Simulation summary

* monoclinic Hf$_2$Al$_2$C$_3$ (C2/m, monoclinic): DFT (LDA) density of electronic states g(E) within roughly 0.2 eV on either side of the Fermi level 0.295 states/eV per atom
* orthorhombic HfZrMoTiO$_8$ (P222, orthorhombic), +1.6% axial strain in the [010] direction: DFT-PBEsol atomic volume 10.5 Å³/atom
* Fe6Al2PN (C2/m): DFT-PBEsol magnetization M 0.81 Bohr magnetons per atom
* monoclinic ScNaV$_2$O$_7$ (C2, monoclinic): PBEsol+U (remark: doubtful) electron band mass 1.77 m_0
* orthorhombic HfSc$_2$PdCu$_2$Zn$_3$ (Amm2, orthorhombic), +1.5% biaxial (001) strain at constant perpendicular cell length: DFT-r2SCAN average nearest-neighbour interatomic distance 2.641 Å, shortest Sc–neighbor distance in the first coordination shell 2.787 Å, maximum first-shell bond length around scandium 3.452 Å
* monoclinic Ca$_2$Ti$_2$SnO$_8$ (C2/m, monoclinic), -3% axial strain in the [001] direction: r²SCAN+D3(BJ)-ATM energy relative to the unstrained structure 7.105 meV/atom, uniaxial stress (tension positive) -5.788 GPa
* CdSe (Fm-3m), -0.75% uniaxial strain along [001]: MACE-MPA-0 (machine-learned potential) atomic volume 23.6 Å³/atom [observed: unstrained CdSe (P63mc): volume = 28.05 Å³/atom (diffraction)]
* monoclinic Sc$_5$HfN$_6$ (C2/m, monoclinic): PET-OMAD-S (machine-learned potential) formation energy per atom -2.14 eV atom⁻¹
* trigonal MgZn$_2$F$_6$ (P$\bar{3}$1m, trigonal): mTASK directionally averaged hole effective mass (harmonic mean) 2.549 m_0
* monoclinic CsRbI$_2$O$_6$ (Pm, monoclinic): DFT-HSE06 E$_{onset}$ (α = 10 μm⁻¹) 4.915 eV, R at 589 nm 8.123 %, index of refraction at 589 nm 1.797, optical extinction coefficient at a wavelength of 589 nm 0.000, index of refraction at 193 nm 1.966, optical extinction coefficient at a wavelength of 193 nm 0.621
* Ag2ZnAlTe4 (Ama2): PET-OMat-S (machine-learned potential) isotropic aggregate V$_S$ 1.373 km/s, θ$_D$^el 146.7 K
* triclinic CuV$_2$O$_6$ (P$\bar{1}$, triclinic), -1% axial strain in the [001] direction: DFT-PBEsol (remark: doubtful) directionally averaged hole effective mass (harmonic mean) 3.985 m_0
* Ti2Co3NiSiGe3 (P1), +2% uniaxial strain along [100], other dimensions held: DFT-r2SCAN density of electronic states g(E) within roughly 0.2 eV on either side of the Fermi level 0.729 states/eV per atom, energy relative to the unstrained structure 4.565 meV/atom, uniaxial stress (tension positive) 5.137 GPa
* Fe2IrRh3Pt3 (Cm): DFT-r2SCAN (remark: not the ground state) calculated VBM–CBM gap 0.00 eV
* CoPdSi4 (P4/mmm): DFT-r2SCAN unit-cell parameter a 3.792 Å, unit-cell parameter c 5.849 Å, volumetric mass density 5.484 g cm⁻³, average nearest-neighbour interatomic distance 2.338 Å
* orthorhombic CuInTe$_2$ (Pmn2$_1$, orthorhombic), under biaxial strain of -1.5% in the (001) plane: DFT-HSE06 atomic volume 30.3 Å³/atom [observed: unstrained CuInTe2 (I-42d): volume = 29.33 Å³/atom (diffraction)]
* hexagonal W$_3$Se$_4$ (P6$_3$/m, hexagonal): vdW-DF-cx (remark: doubtful: the average over energy may be far from the value at the Fermi level itself, and can even change the other way) density of electronic states g(E) within roughly 0.4 eV on either side of the Fermi level 0.592 states/eV per atom
* tetragonal ZrW$_2$CrN$_2$ (P4mm, tetragonal): MACE-MPA-0 (machine-learned potential) atomic volume 12.1 Å³/atom
* GaBiS (C2/m), +0.5% biaxial strain in the (100) plane: HSE06+D3 calculated VBM–CBM gap 0.77 eV
* monoclinic Hf$_2$Ti$_4$NiSb (Pm, monoclinic), under biaxial strain of +1.6% in the (100) plane: DFT-r2SCAN unit-cell parameter a 5.132 Å, lattice parameter b 5.245 Å, unit-cell parameter c 5.335 Å, volumetric mass density 8.427 g cm⁻³, average nearest-neighbour interatomic distance 2.600 Å, shortest Ti–neighbor distance in the first coordination shell 2.469 Å
* cubic Mn$_3$Ga (Fm$\bar{3}$m, cubic), under biaxial strain of +2% in the (111) plane: MACE-MPA-0 (machine-learned potential) energy relative to the unstrained structure 9.907 meV/atom, half-trace of the in-plane stress tensor (compression negative) 6.177 GPa
* monoclinic Sr$_2$InBiO$_2$Te$_3$ (Cm, monoclinic): SevenNet-l3i5 (machine-learned potential) bulk modulus B 34 GPa
* SiO2 (P6322), -2.4% uniaxial strain along [11-20]: DFT-PBEsol median photon energy hν for optical transitions 12.84 eV
* Bi2STeH2 (P-3m1): DFT-PBEsol formation energy per atom 0.09 eV atom⁻¹
* trigonal ZrVN$_2$ (P3m1, trigonal), under biaxial strain of -1% in the (0001) plane: DFT-r2SCAN unit-cell parameter a 3.098 Å, unit-cell parameter c 14.86 Å, volumetric mass density 6.864 g cm⁻³, average nearest-neighbour interatomic distance 2.149 Å, shortest Zr–neighbor distance in the first coordination shell 2.211 Å, maximum first-shell bond length around zirconium 2.248 Å
* monoclinic Rb$_2$LaSbTe$_3$S (Pm, monoclinic): DFT-PBEsol (remark: doubtful) directionally averaged hole effective mass (harmonic mean) 0.724 m_0
* cubic CaLa$_2$O$_4$ (Fd$\bar{3}$m, cubic): MACE-MPA-0+D3(BJ) (machine-learned potential) v$_L$ (polycrystal) 5.374 km/s, isotropic aggregate V$_S$ 2.802 km/s, θ$_D$^el 352.8 K
* hexagonal PbS (P6$_3$mc, hexagonal), under biaxial strain of +2% in the (0001) plane: r²SCAN0 calculated smallest valence-to-conduction band gap at the same k-point 1.522 eV [observed: unstrained PbS (rocksalt, Fm-3m): smallest direct gap = 0.41 eV (300 K, direct)]
* C18H4F4N4S4 (P-1), at 3 GPa: r²SCAN+D3(BJ) (remark: doubtful) electron band mass 1.48 m_0
* tetragonal La$_2$Ni$_4$Al$_3$Si (P$\bar{4}$m2, tetragonal): DFT-r2SCAN density of electronic states g(E) within roughly 0.2 eV on either side of the Fermi level 0.702 states/eV per atom
* hexagonal Ta$_3$Hf$_3$GeSi$_2$ (P$\bar{6}$2m, hexagonal): optB86b-vdW (remark: doubtful: it includes the strain energy of another functional's geometry) formation energy per atom -0.40 eV atom⁻¹
* tetragonal MgCrSi$_4$O$_{10}$ (P4/ncc, tetragonal): HISS atomic volume 12.0 Å³/atom